[r2SCAN+U] FeVO3F [Cc, no. 9]: maximum local moment m_max = 3.89 μB, saturation magnetisation μ_0M_s = 0.00 T, energy of the lowest non-ferromagnetic order relative to the ferromagnetic state = -103.4 meV per magnetic atom
[a study of an altermagnet's splitting in HSE06 (with r2SCAN's k-mesh correction)] KCu3O4 [P4/mmm, no. 123] (remark: from a coarse k-mesh): average altermagnetic spin splitting (HSE06) = 0.091 eV
[DFT (r2SCAN)] U2Zr2C3N [R-3m, no. 166]: volume per atom = 14.0 A^3/atom
[DFT (r2SCAN)] MnCo4Ga2Al [P4/mmm, no. 123]: volume per atom = 11.6 A^3/atom
[DFT (r2SCAN)] Co2ZrIn [Fm-3m, no. 225]: computed band gap = 0.00 eV
[HSEsol] SrZnI4 [I4_1/a, no. 88]: total magnetic moment per atom = 0.00 μB/atom
[DFT-PBE] NaLaSe2 [Fd-3m, no. 227]: total magnetic moment per atom = 0.00 μB/atom
[r2SCAN+rVV10] K4CrSe2Cl3 [R-3m, no. 166]: volume per atom = 26.4 A^3/atom
[DFT (r2SCAN)] Mn6GaAlC2 [P4/mmm]: D_calc = 6.00 g/cm³, energy relative to competing phases = -27 meV atom⁻¹, cohesive energy per atom = 4.29 eV atom⁻¹, DOS at E_F = 0.36 per eV per atom
[DFT-PBE] BaPdSn3 [I4mm, no. 107]: E_form = -0.64 eV atom⁻¹
[r2SCAN+rVV10] TlLaSe2 [R-3m]: D_calc = 6.57 g/cm³, energy relative to competing phases = -4 meV atom⁻¹, cohesive energy per atom = 4.64 eV atom⁻¹
[DFT-PBE] sodium peroxide [Cmce, no. 64]: incompressibility = 45 GPa
[DFT (r2SCAN)] LiN [I-4m2, no. 119]: D_calc = 1.81 g/cm³, energy relative to competing phases = 29 meV atom⁻¹, cohesive energy per atom = 3.54 eV atom⁻¹, DOS at E_F = 0.19 per eV per atom
[DFT (r2SCAN)] Co7Mn2Se8 [R3m, no. 160]: volume per atom = 19.9 A^3/atom
[DFT (r2SCAN)] V2WOs [Fm-3m, no. 225]: incompressibility = 291 GPa
[hybrid DFT (HSE06)] Cu2CdSnTe4 [I-42m]: computed band gap = 0.71 eV
[DFT (r2SCAN)] FeRuSb [F-43m, no. 216]: total magnetic moment per atom = 1.00 μB/atom
[DFT (r2SCAN)] CsLiCoS2 [P2_1/c, no. 14]: volume per atom = 23.0 A^3/atom
[DFT-PBE] TaCuGa [Cmcm, no. 63]: E_form = -0.20 eV atom⁻¹
[r2SCAN+U] CoPdCl4 [P21/m]: total magnetic moment per atom = 0.00 μB/atom
[a Pourbaix diagram (r2SCAN, with tabulated energies of ions and oxides)] EuTiO3(OH) [C2/m, no. 12], pH: 7: Gibbs free energy relative to the stable Pourbaix phases at 1.23 V and pH 7 = 0.04 eV atom⁻¹, mole fraction of constituent elements other than O and H leached or evolved as gas at 1.23 V, pH 7 = 50 %, Pilling–Bedworth ratio for the O-containing solids formed at pH 7 and 1.23 V = 0.4
[DFT-PBE] rocksaline MgWN2: total magnetic moment per atom = 0.00 μB/atom
[hybrid DFT (HSE06)] W2Se3S [R3m]: computed band gap = 1.53 eV
[hybrid DFT (HSE06)] perovskite potassium zinc fluoride: computed minimum direct band gap = 8.07 eV
[DD-r2SCANH with spin-orbit coupling] LaCoH6 [R-3m, no. 166]: offset of the lowest direct gap above the band gap computed with DD-r²SCANH = 0.25 eV
[r2SCAN+rVV10] BaRuO2N [P4/mmm, no. 123]: total magnetic moment per atom = 0.00 μB/atom
[hybrid DFT (HSE06)] Rb2Sn2BrF5 [Cm, no. 8]: computed minimum direct band gap = 4.73 eV, D_calc = 3.58 g/cm³, energy relative to competing phases = 14 meV atom⁻¹
[r2SCAN+D3] MgF2·4H2O [P2_1/c, no. 14]: D_calc = 1.76 g/cm³, energy relative to competing phases = 33 meV atom⁻¹
[DFT (r2SCAN)] ordered Cs0.5Rb0.5S [Imm2, no. 44]: D_calc = 2.89 g/cm³, energy relative to competing phases = 12 meV atom⁻¹, cohesive energy per atom = 2.94 eV atom⁻¹
[DFT (r2SCAN)] Cu2TiCl6 [P-3, no. 147]: E_form = -1.27 eV atom⁻¹
[hybrid DFT (HSE06)] Ba3SrTa2O9 [P-3m1, no. 164]: E_form = -3.08 eV atom⁻¹
[DFT (r2SCAN)] KLa2NbO6 [P2_1/c, no. 14]: computed band gap = 4.11 eV